Calculated properties

HSE06@PBE predicts that BaAl2ZrO6 (P21/c) has a calculated bandgap of 5.8 eV. AM05 predicts that Hf2Co2Cu (P4/mbm) has a DOS near E_F (about ±0.2 eV) of 0.968 states/eV per atom. DFT-PBEsol predicts that digallium pentatelluride (Ga2Te5) (I4/m) has a calculated direct gap E_g,dir of 0.734 eV. In the lab, Ga2Te5 (I4/m) shows a smallest direct gap of 1.36 eV (film, optical absorption corrected for scattering). DFT (r2SCAN) gives Ag2ZnGeS2Se2 (Fmm2) a m_e* of 0.11 m0. DFT-PBEsol predicts that TiTaFePt (F-43m) (on the lattice of TiTaFeCo) has a largest atomic spin magnetic moment of 1.306 μB. MACE-MPA-0 (machine-learned potential) predicts that Mn7Ni (I4/mmm) (remark: not the ground state) has a K_0 of 125 GPa. PET-OMat-S (machine-learned potential) gives chromium nitride (CrN) (I4/mmm) (-2% biaxial strain in the (110) plane) a cell volume per atom of 9 A^3/atom. As measured, unstrained CrN (Fm-3m) has a volume of 8.92 Å³/atom (diffraction). HISS predicts that URh2Si2 (I4/mmm) has a magnetization M of 0.0 Bohr magnetons per atom. DFT-PBEsol predicts that Ta4NbV3Fe4 (P2/m) has a cell volume per atom of 14 A^3/atom. DFT (r2SCAN) gives Cd4Zn2S3Te3 (Cm) (+1% biaxial strain in the (001) plane) an E_strained − E_unstrained of 1.491 meV/atom and an average in-plane stress (tensile positive) of 0.958 GPa. DFT (r2SCAN) predicts that PtNi3Al4 (Im-3m) has a cell volume per atom of 13 A^3/atom. SevenNet-0 (machine-learned potential) gives PbIn2SnO6 (R-3) a K_0 of 82 GPa. rev-vdW-DF2 gives Ti2VMoSe8 (Pmm2) a formation enthalpy of -0.8 eV per atom. MACE-MPA-0 (machine-learned potential) predicts that Y2NiZn (P2_1/m) (+1.6% uniaxial strain along [001]) has an E_strained − E_unstrained of 0.472 meV/atom and a σ (uniaxial, tension positive) of 0.439 GPa. rSCAN gives C4H4Cl2 (P-1) (at 3 GPa) a m_h* (harmonic average over directions) of 2.825 m0. SCAN+rVV10 predicts that RuNi2Pt2Pd (P4/mmm) (-1% biaxial strain in the (001) plane) has a magnetization M of 0.4 Bohr magnetons per atom. mBJ gives Mg3Al2SiO8 (Cm) (-0.5% biaxial strain in the (010) plane) a calculated direct gap E_g,dir of 5.778 eV. DFT (r2SCAN) predicts that HfTiCoIn (P4mm) (+1% uniaxial strain along [110]) has a magnetization M of 0.4 Bohr magnetons per atom. hybrid DFT (HSE06) gives Ti3Cu2Al4 (C2/m) a calculated bandgap of 0.0 eV. DFT-PBEsol predicts that CaAu2 (P6/mmm) has a c33 of 60.88 GPa, a c44 of 21.74 GPa, a ν (Hill average) of 0.376, a polycrystalline longitudinal sound velocity of 2.938 km/s, a polycrystalline transverse sound velocity of 1.312 km/s and a Debye temperature (elastic) of 157.9 K. GW (G0W0@r2SCAN) gives C8H8OS2 (P-1) (+1.5% biaxial strain in the (001) plane, other dimensions held) a calculated direct gap E_g,dir of 4.128 eV. hybrid DFT (HSE06) gives ZrTi3Bi2P2 (P3m1) a calculated bandgap of 0.0 eV. DFT (r2SCAN) gives AuBe5-type UNi5 (+1% biaxial strain in the (001) plane) a lowest ω_opt(Γ) (< 0 if imaginary) of 88.84 cm^-1. SOGGA11 gives HfMnIrRh (F-43m) a Debye temperature (elastic) of 266.1 K. DFT (r2SCAN) gives Zr2MnAg (P4/mmm) (at 7.5 GPa) a DOS near E_F (about ±0.2 eV) of 0.795 states/eV per atom and an average Fermi velocity of 3.832 10⁵ m/s. DFT-PBEsol predicts that MgHf2Pt4Zn (R-3m) (-1.2% uniaxial strain along [0001]) has a cell volume per atom of 16 A^3/atom. hybrid DFT (HSE06) predicts that Ta2IrO6 (P-3m1) has a formation enthalpy of -1.9 eV per atom. SevenNet-l3i5+D3(BJ) (machine-learned potential) predicts that Hf2ZrSnS8 (P-1) (P-1 order) has a cell volume per atom of 22 A^3/atom. DFT-PBEsol gives Fe5RhPt2 (I4/mmm) (+1% biaxial strain in the (001) plane) an average in-plane stress (tensile positive) of 1.931 GPa. M06 predicts that silicon monotelluride (SiTe) (Cmc2_1) (started as Cmc21) has a calculated direct gap E_g,dir of 1.672 eV. DFT-PBEsol predicts that VTa8 (I4/mmm) has a cell volume per atom of 17 A^3/atom. DFT-PBEsol predicts that Cs3RbIr2Cl2Br10 (Pmm2) (at 2 GPa) (remark: doubtful: the smearing may have much effect on the result) has a spin polarization near E_F of -21.89 % and a largest atomic spin magnetic moment of 0.499 μB.